First-principles data

* SrMgCo2Si2 (space group P-3m1): HSEsol computed band gap E_g 0.00 eV
* rhombohedral BeZn4S5 (space group R3m): optB86b-vdW computed band gap E_g 2.43 eV
* monoclinic Cu2CdSnSSe3 (space group Cm), +1% uniaxial strain along [010]: HISS computed band gap E_g 1.32 eV
* SrMgO4 (space group C2): PBEsol+D3(BJ) computed band gap E_g 2.75 eV
* InAl4P4As (space group R3m): HSE06 hybrid DFT computed band gap E_g 1.93 eV
* tetragonal Bi2N (space group I41/amd): DFT-LDA computed band gap E_g 0.00 eV
* orthorhombic WPd2 (space group Immm): r²SCAN+rVV10 computed band gap E_g 0.00 eV
* tetragonal YPt3P (space group P4mm): rSCAN computed band gap E_g 0.00 eV
* rhombohedral Mg3Zr2 (space group R-3m): HISS computed band gap E_g 0.00 eV
* FeS (space group P63/mmc): r²SCAN+SOC computed band gap E_g 0.00 eV [measured: FeS (P-62c): band gap 0.1 eV (p-type)]
* Heusler YAu2In (space group Fm-3m): DFT (PBEsol) computed band gap E_g 0.00 eV
* tetragonal TiNbAgAl5 (space group P4/mmm): HSE06 hybrid DFT computed band gap E_g 0.00 eV
* orthorhombic CuGeO3 (space group Pmma): HSE06+D3(BJ) (remark: not the ground state) computed band gap E_g 3.42 eV [measured: band gap 3.5 eV (orthorhombic chain germanate, optical absorption)]
* cubic LiTiIrSi (space group F-43m): DFT-LDA computed band gap E_g 0.91 eV
* trigonal Ta2Nb2CN (space group P3m1), +1% biaxial strain in the (11-20) plane: r2SCAN meta-GGA computed band gap E_g 0.00 eV
* orthorhombic Pd2B (space group Pnnm), +2% uniaxial strain along [001]: HSE06 hybrid DFT computed band gap E_g 0.00 eV
* monoclinic CsK2RbAu2P2 (space group Pm), +2% biaxial strain in the (001) plane, other dimensions held: DFT (PBEsol) computed band gap E_g 0.91 eV
* cubic MgLaAg2 (space group Fm-3m): HSE06 hybrid DFT computed band gap E_g 0.00 eV
* trigonal AgAuTe2 (space group P3m1): HSE06 hybrid DFT computed band gap E_g 0.00 eV
* monoclinic In2Al2N3As (space group C2), on the lattice of In2Al2N3P: AM05 (remark: doubtful: the gap is so narrow that the bands may be crossed or inverted) computed band gap E_g 0.13 eV
* W4V2CN (space group P-3m1), on the lattice of Ti4V2CN: HSE06 hybrid DFT computed band gap E_g 0.00 eV
* Ti4MoWC4 (space group Pm), +1.5% biaxial strain in the (001) plane, other dimensions held: mBEEF computed band gap E_g 0.00 eV
* trigonal Sn2GeSi (space group P3m1): HSE12s computed band gap E_g 0.00 eV
* rhombohedral CdHfO3 (space group R-3), +2.4% biaxial strain in the (10-10) plane: vdW-DF3-opt1 computed band gap E_g 2.74 eV